DFT results

At the DFT-r2SCAN level, GeO2 (space group Pccn, orthorhombic) shows a CBM effective mass of 0.40 mₑ.

At the DFT-PBEsol level, BaAl2B2O7 (space group R32) (+3% biaxial strain in the (0001) plane) (remark: without LO-TO splitting) shows a maximum zone-center phonon frequency (no LO-TO splitting) of 1236 cm-1.

At the SCAN level, AlCNbTi (space group P-6m2, hexagonal) (P-6m2-type order, 0% pairs of dissimilar atoms) (remark: doubtful: it includes the strain energy of another functional's geometry) shows a ΔHf of -0.72 eV/atom.

Measurements on unstrained NTi (rock-salt (B1), Fm-3m) find a band gap of 0 eV (a metal, no gap). At the DFT-PBEsol level, rocksalt NTi (space group Fm-3m, cubic) (under biaxial strain of +3% in the (110) plane) shows a calculated band-gap energy of 0.00 eV.

At the SevenNet-l3i5 (machine-learned potential) level, O4SiSn (space group C2221, orthorhombic) (remark: without LO-TO splitting) shows a maximum zone-center phonon frequency (no LO-TO splitting) of 997 cm-1.

According to PET-OMAD-S (machine-learned potential), Ge3N4 (space group P31c, trigonal) (under biaxial strain of -0.8% in the (0001) plane) has an E_strained − E_unstrained of 1.752 meV atom⁻¹ and an avg. in-plane stress (+ = tension) of -2.790 GPa.

At the PW91 level, hexagonal B2Re shows a density of electronic states g(E) within roughly 0.2 eV on either side of the Fermi level of 0.217 states/eV per atom.

According to DFT-PBE, Hf2S2SeTe (space group P3m1, trigonal) (constrained to the Mo2S2SeTe lattice) has a density of electronic states g(E) within roughly 0.2 eV on either side of the Fermi level of 0.695 states/eV per atom.

According to MS2, GaAl2P3 (space group I-4m2) has a ΔHf of -0.65 eV/atom.

According to MACE-MPA-0 (machine-learned potential), TiIrO4 (space group Pmmm) has a volume per atom of 11.0 Å³ per atom.

At the SevenNet-l3i5 (machine-learned potential) level, Ag2AsO4Tl (space group I-42m, tetragonal) (remark: without LO-TO splitting) shows a maximum zone-center phonon frequency (no LO-TO splitting) of 707 cm-1.

At the DFT-PBEsol level, InBNSb (space group R3m) shows a ΔHf of 0.09 eV/atom.

At the DFT-PBEsol level, AlGa3N3Sb (space group P3m1, trigonal) shows a density of 5.622 g/cc, a mean nearest-neighbour distance of 2.027 angstrom, a lattice parameter a of 3.155 angstrom, a unit cell dimension c of 13.70 angstrom and an average distance from the N site to its 4 nearest neighbors of 1.939 angstrom.

At the DFT-r2SCAN level, Cd2SeTe (space group R3m, rhombohedral) shows a lattice parameter a of 4.490 angstrom, a unit cell dimension c of 22.00 angstrom, a density of 5.596 g/cc and a mean nearest-neighbour distance of 2.704 angstrom.

According to DFT-PBEsol, Co2IrRuSi4 (space group Pm, monoclinic) has a density of electronic states g(E) within roughly 0.2 eV on either side of the Fermi level of 0.370 states/eV per atom.

Measurements on O4TaY (P2/c) at ambient pressure find a volume of 12.21 Å³/atom (diffraction). According to DFT-PBEsol, O4TaY (space group P-4m2, tetragonal) (under 12 GPa) has a volume per atom of 10.6 Å³ per atom.

According to DFT-r2SCAN, H2NaO9Sb3 (space group P-1, triclinic) has a density of 4.544 g/cc, a mean nearest-neighbour distance of 1.651 angstrom, a lattice parameter a of 7.611 angstrom and a lattice constant b of 7.893 angstrom.

According to DFT-PBE, C6NbTa5 (space group Pmmm, orthorhombic) (under biaxial strain of -3% in the (001) plane) has a lattice parameter a of 3.068 angstrom, a lattice constant b of 4.348 angstrom, a unit cell dimension c of 9.684 angstrom, a density of 13.75 g/cc, a mean nearest-neighbour distance of 2.174 angstrom and a smallest first-neighbour distance of carbon of 2.174 angstrom.

At the DFT-PBE level, Al5InSb6 (space group P31m, trigonal) shows a mh* (harmonic average over directions) of 0.160 mₑ.

At the SevenNet-l3i5 (machine-learned potential) level, Al4CdO8Zn (space group F-43m, cubic) (remark: without LO-TO splitting) shows a maximum zone-center phonon frequency (no LO-TO splitting) of 807 cm-1.

At the DFT-r2SCAN level, Cs2PtBr6 (space group Fm-3m) (on the lattice of Cs2PtCl6) shows a static dielectric constant κ of 5.8.

At the PET-OMat-S+D3(BJ) (machine-learned potential) level, B4N3P (space group Imm2) shows a wavenumber of the lowest-lying optical phonon at the Brillouin zone centre (negative if imaginary) of -130.4 cm-1.

According to DFT (LDA), Pb3SSeTe (space group P3m1, trigonal) has a ΔHf of -0.49 eV/atom.

In experiments on KLuS2 (R-3m), the optical gap is 4.03 eV (at room temperature, by photoluminescence excitation, on Eu-doped single-crystalline platelets). At the HSE06@PBE level, KLuS2 (space group R-3m, rhombohedral) shows a calculated band-gap energy of 3.44 eV.

According to PBE+D3(BJ), BiSbSe3 (space group R3m, rhombohedral) has a stiffness matrix element C44 of 29.74 GPa.

According to PET-OMat-S+D3(BJ) (machine-learned potential), Al2AsGa2PSb2 (space group Pm, monoclinic) has a ΔHf of -0.19 eV/atom.

At the EAM (force field) level, Co2Fe3Ni7 (space group Pmm2, orthorhombic) shows a wavenumber of the lowest-lying optical phonon at the Brillouin zone centre (negative if imaginary) of 106.5 cm-1.

At the PBE+D3(BJ) level, CGePbS (space group P3m1, trigonal) (under biaxial strain of -1% in the (0001) plane) shows a volume per atom of 19.7 Å³ per atom.

According to rSCAN, Mo3ReTe8 (space group Pmm2, orthorhombic) has a density of electronic states g(E) within roughly 0.4 eV on either side of the Fermi level of 0.221 states/eV per atom.

According to SevenNet-0 (machine-learned potential), Ge2O6TiZr (space group I4mm, tetragonal) has a ΔHf of -2.22 eV/atom.

According to DFT-PBEsol, CdS2Zn (space group P3m1, trigonal) (+2% axial strain along [0001] at fixed cross-section) (remark: without LO-TO splitting) has a maximum zone-center phonon frequency (no LO-TO splitting) of 312 cm-1.

Experimentally, unstrained MgCr2O4 (I41/amd) has an ordered moment of 1.63 μB (for Cr, neutron powder diffraction). At the DFT-PBEsol level, MgCr2O4 (space group I41/amd) (+1% biaxial strain in the (001) plane) shows a mh* (harmonic average over directions) of 2.143 mₑ, a largest atomic spin magnetic moment of 2.700 μB, an E_strained − E_unstrained of 1.075 meV atom⁻¹ and an avg. in-plane stress (+ = tension) of 1.872 GPa.